{"formula": "YFeCu", "sg": "Imma", "xc": "MACE-MPA-0 (machine-learned potential)", "ΔEf [eV per atom]": -0.05}
{"formula": "BaZrO3", "sg": "P4mm", "case": "at 8 GPa", "xc": "GW (G₀W₀@PBE)", "calculated direct gap Eg,dir [eV]": 4.936, "expt.": "BaZrO3 (cubic perovskite, Pm-3m) at ambient pressure: smallest direct gap 4.86 eV (UV-visible transmittance)"}
{"formula": "Si3GeSn2", "sg": "Imm2", "case": "+2% equibiaxial strain in (001), other strain components zero", "xc": "RPBE", "remark": "doubtful", "D(E) averaged from about 0.2 eV below to about 0.2 eV above EF [states/eV per atom]": 0.052}
{"formula": "Nb5C2N3", "sg": "R-3m", "case": "ε_biax = -1.2% in the (0001) plane", "xc": "rSCAN", "D(E) averaged from about 0.2 eV below to about 0.2 eV above EF [states/eV per atom]": 0.403}
{"formula": "Bi2TaSbO8", "sg": "Cm", "xc": "DFT-PBEsol", "remark": "doubtful", "hole eff. mass (directional harmonic avg.) [m₀]": 1.533}
{"formula": "Fe3Ni3P4Cl4", "sg": "Imm2", "xc": "DFT-PBE", "remark": "not the ground state", "magnetic moment [μB/atom]": 0.17}
{"formula": "Cd8S5Se3", "sg": "Pm", "xc": "HSE06@PBE", "calculated direct gap Eg,dir [eV]": 1.778}
{"formula": "spinel CdCr2S4", "sg": "Fd-3m", "case": "+1% biaxial strain in the (001) plane, other dimensions held", "xc": "PET-OMat-S (machine-learned potential)", "min. optical phonon freq. at Γ (imag. as negative) [cm⁻¹]": 81.26}